Calculated properties

GLLB-SC run on AlGa5P6 in P3m1 finished: calculated lowest direct band-gap energy E_dir = 2.266 eV
GGA-PBEsol run on AlLiGe in F-43m finished: bulk modulus B_0 = 60 GPa
r²SCAN run on Mg2SiSe6S, 2D form, strained +1.5% along both in-plane axes (remark: doubtful: the cells may differ in a second way, such as a distortion that only some of them made, so their differences needn't come from the stated change) finished: calculated lowest direct band-gap energy E_dir = 1.267 eV
GFN1-xTB (tight binding) run on MoNbSe4 in P-6m2 finished: volume per atom = 18.8 Å³ per atom
WC run on Al2PSb in P4/mmm, at 1.5 GPa finished: calculated band gap E_g = 0.00 eV
GW (G0W0 from PBE) run on AlN in F-43m, +2% uniaxial strain along [001] finished: calculated band gap E_g = 4.52 eV; vs experiment: unstrained AlN (zincblende, F-43m): band gap = 5.4 eV (indirect)
rigid-ion Morse (force field) run on TiSn3O8 in Immm, -4.5% uniaxial strain along [100], other dimensions held (remark: without LO-TO splitting) finished: ω_max(Γ) = 927 cm-1
rev-vdW-DF2 run on h-boron nitride in P63/mmc finished: volume per atom = 9.0 Å³ per atom; vs experiment: volume = 9.04 Å³/atom (diffraction)